Simulation summary

1. WMoO₄ (P6̄m2, hexagonal), at a pressure of 4 GPa: GLLB-SC calculated VBM–CBM gap 0.85 eV
2. 1T-chromium diselenide, +3% [112̄0] uniaxial strain: rVV10 calculated VBM–CBM gap 0.00 eV [experiment: CrSe2 (1H (trigonal prismatic) monolayer, P63/mmc): band gap 0.75 eV (monolayer, film, nanostructure, scanning tunneling spectroscopy)]
3. YScIn2N4 (Cm): GW (G0W0 from PBEsol) calculated VBM–CBM gap 1.74 eV
4. BaSrZr₂O₆ (Cmmm, orthorhombic): r2SCAN calculated VBM–CBM gap 3.66 eV
5. brownmillerite-type Sr₂In₂O₅, +1.6% uniaxial deformation along [100], cell otherwise fixed: r2SCAN calculated VBM–CBM gap 1.39 eV
6. silver plumbite (Ag₂PbO₂) (C2/c, monoclinic): revPBE calculated VBM–CBM gap 1.32 eV
7. strontium sulphide (SrS) (Fm3̄m, cubic), fixed SrSe cell: GW (G0W0 from LDA) calculated VBM–CBM gap 4.37 eV [experiment: unstrained SrS (Fm-3m): band gap 4.1 eV (298 K)]
8. Ca₂TiPbO₆ (Fm3̄m, cubic): LAK calculated VBM–CBM gap 2.42 eV